First-principles data

PBEsol run on PtPd5GeSi2 (Amm2) finished: electron-phonon resistivity at 300 K = 21 μΩ·cm
PBEsol run on ZnZr3 (Pmmn), in the MgZr3 lattice finished: electron-phonon resistivity at 300 K = 143 μΩ·cm
r2SCAN run on WCuAl (Imma), in the TaCuAl lattice finished: electron-phonon resistivity at 300 K = 40 μΩ·cm
PBEsol run on Cd3Sn (Pm-3m) finished: electron-phonon resistivity at 300 K = 13 μΩ·cm
r2SCAN run on Mo2C (R-3m) finished: electron-phonon resistivity at 300 K = 14 μΩ·cm [experimental value: Mo2C (hexagonal, P63/mmc): resistivity 57 μΩ cm]
PBEsol run on Zr6N (P-31m) finished: electron-phonon resistivity at 300 K = 96 μΩ·cm
PBEsol run on BaCaAu2Ag2 (P-3m1) finished: electron-phonon resistivity at 300 K = 15 μΩ·cm
PBEsol run on NbPt3 (P4/mmm) finished: electron-phonon resistivity at 300 K = 11 μΩ·cm
PBEsol run on BaIrNiGa (R3m) finished: electron-phonon resistivity at 300 K = 81 μΩ·cm
PBEsol run on Hf2GaAl3 (R-3m) finished: electron-phonon resistivity at 300 K = 31 μΩ·cm
PBEsol run on Ba2AuCuP2 (P-6m2) finished: electron-phonon resistivity at 300 K = 52 μΩ·cm
r2SCAN run on BaSr3Al8 (P3m1), on the lattice of BaCa3Al8 finished: electron-phonon resistivity at 300 K = 27 μΩ·cm
PBEsol run on BaCaCu (I4mm) finished: electron-phonon resistivity at 300 K = 44 μΩ·cm
r2SCAN run on CsCl-type CoGa finished: electron-phonon resistivity at 300 K = 6 μΩ·cm
r2SCAN run on Sc2Ru3In (Cmmm) finished: electron-phonon resistivity at 300 K = 18 μΩ·cm
PBEsol run on Sr2Pt3Sn (R-3m), on the lattice of Sr2Rh3Sn finished: electron-phonon resistivity at 300 K = 18 μΩ·cm
PBEsol run on TaRhCu2 (I4/mmm) finished: electron-phonon resistivity at 300 K = 37 μΩ·cm
PBEsol run on Ti5NbAl2C4 (P3m1) finished: electron-phonon resistivity at 300 K = 43 μΩ·cm
PBEsol run on MgTiZn6 (P4/mmm) finished: electron-phonon resistivity at 300 K = 23 μΩ·cm
r2SCAN run on HfIn6 (Fm-3m) finished: electron-phonon resistivity at 300 K = 30 μΩ·cm
r2SCAN run on Ni3Si (Pm-3m) (remark: doubtful) finished: electron-phonon resistivity at 300 K = 36 μΩ·cm [experimental value: resistivity 80 μΩ cm (295 K, lower end of the range 80–90 quoted in a review's table)]
r2SCAN run on NbV3CN3 (P3m1), in the NbW3CN3 lattice finished: electron-phonon resistivity at 300 K = 66 μΩ·cm
r2SCAN run on NiAl2 (I4/mcm) finished: electron-phonon resistivity at 300 K = 8 μΩ·cm
PBEsol run on CaPdAl6 (P4/mmm) finished: electron-phonon resistivity at 300 K = 12 μΩ·cm
PBEsol run on La3Zn2Ge (Cmmm) finished: electron-phonon resistivity at 300 K = 116 μΩ·cm
PBEsol run on Ba2NiSi3 (Pmm2) finished: electron-phonon resistivity at 300 K = 92 μΩ·cm
PBEsol run on Mg2Y2Au2AgZn (P-4m2) finished: electron-phonon resistivity at 300 K = 27 μΩ·cm
PBEsol run on TiTaW2Mo4 (P4/mmm) finished: electron-phonon resistivity at 300 K = 5 μΩ·cm
PBEsol run on Mo3N2 (R-3c) finished: electron-phonon resistivity at 300 K = 37 μΩ·cm
r2SCAN run on VSiSb (P4/nmm), in the NbSiSb lattice (remark: doubtful) finished: electron-phonon resistivity at 300 K = 39 μΩ·cm
PBEsol run on TaMoW6 (P4/mmm) finished: electron-phonon resistivity at 300 K = 5 μΩ·cm
PBEsol run on Nb3C2 (C2/m) finished: electron-phonon resistivity at 300 K = 32 μΩ·cm